Calculated properties

hexagonal MoS4W (space group P-6m2, hexagonal); LDA; calculated band gap: 0.7 eV; vs lab value: MoS4W (alloy, P63/mmc): band gap = 1.4 eV (photoluminescence at ambient conditions)
cubic Mg2Sb (space group Fm-3m, cubic), with the lattice vectors of Mg2Pb; WC; calculated band gap: 0.0 eV
rhombohedral Al2B2BaO7 (space group R32, rhombohedral); r²SCAN+rVV10; mean electron mass: 0.54 m_e
orthorhombic In2N4ScY (space group Pmm2, orthorhombic), uniaxial strain ∥ [100]: -0.8%; PBE; lattice constant a: 3.324 Å; lattice constant b: 4.758 Å; lattice constant c: 6.580 Å; density: 6.694 g/cm³; mean distance to the nearest neighbour: 2.308 Å; shortest distance from Sc to its first shell of neighbours: 2.266 Å
orthorhombic HfO8SiZr2 (space group C222, orthorhombic); PBEsol; mean electron mass: 0.87 m_e
WMoSe4 (space group P-6m2), +2.4% biaxial strain in the (0001) plane; rev-vdW-DF2; calculated smallest direct gap: 1.049 eV; vs lab value: unstrained WMoSe4 (alloy, P63/mmc): smallest direct gap = 1.6 eV (80 K, reflectance)
tetragonal C2NbTa (space group P4/mmm, tetragonal), with the lattice vectors of TaNbN2; TPSS (remark: doubtful); mean Fermi velocity: 8.882 10⁵ m/s
cubic BiPdY (space group F-43m, cubic), with the lattice vectors of YNiBi; revPBE; calculated smallest direct gap: 0.509 eV; vs lab value: unstrained BiPdY (F-43m): band gap = 0.1 eV (4.6 K, scanning tunnelling spectroscopy)
GeSc2Te4, sheet; HSE06; calculated band gap: 0.0 eV
orthorhombic Ag5NiSn2 (space group Pmm2, orthorhombic); SevenNet-l3i5 (machine-learned potential); shear modulus (Hill average): 17.37 GPa; Young's modulus (Hill average): 49.05 GPa; Poisson's ratio (Hill average): 0.412; longitudinal speed of sound in a polycrystal: 3.496 km/s; transverse speed of sound in a polycrystal: 1.355 km/s; elastic Debye temperature: 173.5 K
GaAl4As5 (space group R3m); PBEsol; lowest optical phonon at the zone centre (negative if imaginary): 46.64 cm⁻¹
orthorhombic Se3TeV2 (space group Pmn2_1, orthorhombic); LDA; density of states within about 0.4 eV of the Fermi level: 0.618 states/eV per atom; spin polarisation near the Fermi level: -16.64 %; largest spin moment on one atom: 0.775 μB